{"formula": "Ge2SO3", "sg": "Cm", "xc": "BEEF-vdW", "calculated bandgap [eV]": 0.96}
{"formula": "orthorhombic Cu5ZnAl2", "sg": "Cmmm, #65", "xc": "DFT (PBEsol)", "bulk modulus K [GPa]": 143}
{"formula": "rhombohedral BaTiO3", "xc": "DFT (PBEsol)", "remark": "without LO-TO splitting", "highest-frequency Γ mode without LO–TO splitting [cm-1]": 513, "experiment": "highest zone-centre phonon = 522 cm⁻¹ (single crystal, Raman scattering)"}
{"formula": "cubic Si4GeC3", "sg": "P-43m, #215", "xc": "LAK", "near-Fermi-level density of states (DOS, window half-width ≈ 0.4 eV) [states/eV per atom]": 0.131}
{"formula": "orthorhombic CuPtAl2", "sg": "Cmmm, #65", "xc": "HSE06 hybrid DFT", "cell volume per atom [Å^3/atom]": 13.8}
{"formula": "rhombohedral AlBN2", "sg": "R3m, #160", "case": "uniaxial strain ε = -1.5% along [0001]", "xc": "r2SCAN meta-GGA", "mean strain normal to the load axis [%]": 0.229}
{"formula": "monoclinic ordered WSe0.25Te1.75", "sg": "Cm, #8", "xc": "HSE12s", "calculated bandgap [eV]": 1.12}
{"formula": "rock-salt ZnO", "sg": "Fm-3m, #225", "case": "+1% [001] uniaxial strain, lateral dimensions fixed", "xc": "DFT (PBEsol)", "energy relative to the unstrained structure [meV atom⁻¹]": 0.630, "uniaxial stress σ (positive in tension) [GPa]": 2.422}
{"formula": "trigonal Pt2ZrS3Se3", "sg": "P3m1, #156", "case": "external pressure of 2 GPa", "xc": "r²SCAN+D3(BJ)", "near-Fermi-level density of states (DOS, window half-width ≈ 0.2 eV) [states/eV per atom]": 0.094}
{"formula": "rhombohedral Zr3N4", "sg": "R-3m, #166", "case": "biaxially strained by +0.8% in the (0001) plane", "xc": "DFT (PBEsol)", "energy relative to the unstrained structure [meV atom⁻¹]": 2.109, "direction-averaged in-plane stress σip (positive for tension) [GPa]": 3.546}
{"formula": "cubic Cu2As", "sg": "Fm-3m, #225", "xc": "HSE12", "near-Fermi-level density of states (DOS, window half-width ≈ 0.2 eV) [states/eV per atom]": 0.311, "average Fermi velocity [10⁵ m/s]": 10.06}
{"formula": "monoclinic Rb2AuCuSe2", "sg": "C2/m, #12", "xc": "DFT (PBEsol)", "static dielectric constant ε0": 8.6}
{"formula": "rhombohedral Mg2Be3S2Se3", "sg": "R3m, #160", "xc": "PET-OMAD-S (machine-learned potential)", "remark": "without LO-TO splitting", "highest-frequency Γ mode without LO–TO splitting [cm-1]": 596}
{"formula": "monoclinic ordered CdS0.8Se0.2", "sg": "Cm, #8", "case": "uniaxial strain ε = +4.5% along [010]", "xc": "DFT (PBEsol)", "calculated bandgap [eV]": 0.77}
{"formula": "rhombohedral BiAlF6", "sg": "R-3, #148", "case": "in the BiGaF6 lattice", "xc": "r2SCAN meta-GGA", "remark": "without LO-TO splitting", "highest-frequency Γ mode without LO–TO splitting [cm-1]": 595}
{"formula": "monoclinic TaAu5", "sg": "C2/m, #12", "case": "external pressure of 3 GPa", "xc": "r2SCAN meta-GGA", "calculated bandgap [eV]": 0.00}